Simulation summary

DFT-r2SCAN predicts that NiAs-type BaO (P63/mmc, No. 194) (biaxial ε∥ = -3%, (11-20) plane) (remark: without LO-TO splitting) has a highest optical phonon frequency at Γ of 450 cm-1. As measured, unstrained BaO (Fm-3m) has a highest zone-centre phonon of 146 cm⁻¹ (infrared TO mode).
rev-vdW-DF2 predicts that InAl3AsSb3 (Amm2) (remark: doubtful: the gap is so narrow that the bands may be inverted) has an average electron effective mass of 0.04 m_0.
DFT-PBEsol gives Cs2GaCl5 (I4mm, No. 107) a C33 of 17.39 GPa, a C44 of 7.20 GPa, a ν_VRH of 0.305, a vL (polycrystal) of 2.345 km/s, a polycrystalline transverse sound velocity of 1.241 km/s and a Debye temperature from elastic wave velocities of 128.2 K.
DFT-r2SCAN predicts that YScV2O8 (I-4m2) has an atomic volume of 12.6 Å^3/atom.
PET-OMAD-S (machine-learned potential) gives Al2AsSb (Pmm2, No. 25) (remark: without LO-TO splitting) a highest optical phonon frequency at Γ of 351 cm-1.
DFT-r2SCAN gives BaTiMnAs2O (Pmmm, No. 47) a DOS within ~0.2 eV of EF of 0.454 states/eV per atom, a spin polarization near EF of -5.87 % and a maximum atom-resolved spin moment of 3.606 μB.
PET-OMat-S (machine-learned potential) gives In4GaAsSb4 (R3m, No. 160) (at 1.5 GPa) a lowest Γ-point phonon frequency excluding acoustic modes (imaginary reported as negative) of 22.47 cm-1.
GLLB-SC predicts that GeTiO4 (P2/c) (on the lattice of GeSiO4) has a calculated smallest direct gap of 5.175 eV.
DFT (LDA) gives Cd3SeC3 (P-6m2) (on the lattice of Ca3SeC3) a DOS within ~0.2 eV of EF of 0.417 states/eV per atom.
DFT-r2SCAN predicts that CsRbZn2P2 (P-3m1) has a ΔHf of -0.54 eV/atom.
DFT-PBEsol predicts that Mg2SnSiN4 (I-42m, No. 121) (-4.5% axial strain along [100] at fixed cross-section) has a low-frequency dielectric constant of 9.1.
DFT-r2SCAN gives Nb3Pd2 (I4/mmm, No. 139) (biaxial ε∥ = +3%, (001) plane) an out-of-plane strain normal to (001) of -2.363 %.
DFT-HSE06 gives Sc2SbAsO6 (R3m, No. 160) (biaxial ε∥ = -1.6%, (10-10) plane) a calculated smallest direct gap of 5.196 eV, a strain energy of 3.170 meV per atom and a mean in-plane stress (negative in compression) of -2.176 GPa.
MACE-MPA-0 (machine-learned potential) gives Fe5SiAs (P4/mmm, No. 123) (remark: doubtful: it relaxed to a cell whose proportions differ from the given one's by over 8%) a bulk modulus B of 144 GPa.
DFT-r2SCAN gives MoZn8 (I4/mmm) a mass density of 8.126 g/cm³, a mean distance to the closest neighbouring atom of 2.661 angstrom, a lattice parameter a of 8.196 angstrom, a c-axis length of 3.766 angstrom and a mean distance d_avg of the 12 nearest atoms from the Zn site of 2.706 angstrom.
EAM (force field) gives FeCo2Pt (P4/mmm, No. 123) a C44 of 88.35 GPa, a ν_VRH of 0.378, a vL (polycrystal) of 4.375 km/s, a polycrystalline transverse sound velocity of 1.936 km/s and a Debye temperature from elastic wave velocities of 285.2 K.
rVV10 gives PtTiTe3S (P3m1, No. 156) a bulk modulus B of 40 GPa.
HSE06+D3(BJ) predicts that Ga4Se3S (P63mc, No. 186) (biaxial ε∥ = -1.2%, (0001) plane) has a calculated smallest direct gap of 2.272 eV, a strain energy of 2.839 meV per atom and a mean in-plane stress (negative in compression) of -1.690 GPa.
HSE12s+SOC predicts that PtAgIn6 (P-6m2) has an atomic volume of 23.5 Å^3/atom.
DFT (LDA) predicts that InAl4AsPSb3 (Cm, No. 8) (remark: doubtful: it includes the strain energy of another functional's geometry) has a ΔHf of -0.24 eV/atom.
DFT-PBEsol gives Li2ClI (I-42d, No. 122) a direction-averaged optical dielectric constant of 3.026, a static refractive index n(0) averaged over directions of 1.740 and a refractive index difference ne − no of 0.009.
PBEsol+DMFT gives Mn5As (Cmmm, No. 65) (fixed Co5As cell) a largest long-lived d-shell local moment in the paramagnetic state of 2.095 μB and a max. instantaneous d moment of 2.654 μB.
DFT-PBEsol predicts that Ti4O2PSe (P-6m2) (on the lattice of Ti4C2PSe) has a DOS within ~0.2 eV of EF of 0.694 states/eV per atom.
r2SCAN+D3(BJ) gives BiSbSTe2 (Cm, No. 8) (+2% axial strain along [010] at fixed cross-section) a calculated bandgap energy of 0.58 eV.
DFT-HSE06 predicts that MgHgS2 (R-3m, No. 166) (at 4 GPa) has a calculated bandgap energy of 2.22 eV.
MACE-MPA-0 (machine-learned potential) predicts that Sr4Ir2Pt2C3N (Fmmm, No. 69) (remark: doubtful: the cell and its end members may not have kept one structure) has an enthalpy of mixing ΔH_mix from the Pmmm end members Sr2IrPtN2 and Sr2IrPtC2 of -18.59 meV per atom.
BEEF-vdW gives In5Zn (Cmmm, No. 65) an atomic volume of 26.9 Å^3/atom.
HISS gives Sn2Ge5Si (P3m1, No. 156) (uniaxially strained by -3% along [0001]) a calculated bandgap energy of 0.00 eV.
SevenNet-l3i5 (machine-learned potential) gives Nb2Ti3Mn (R-3m, No. 166) (remark: doubtful: it relaxed to a cell whose proportions differ from the given one's by over 8%) a lowest Γ-point phonon frequency excluding acoustic modes (imaginary reported as negative) of 74.89 cm-1.
DFT-HSE06 gives CaHfTiPt2 (I-4m2, No. 119) a bulk modulus B of 119 GPa.
r2SCAN+rVV10 predicts that Fe3Sn2Pb (P-6m2, No. 187) has a calculated bandgap energy of 0.00 eV.
DFT-r2SCAN gives LaPt4Al3 (R-3m, No. 166) (biaxial ε∥ = +1.5%, (11-20) plane) an atomic volume of 18.0 Å^3/atom.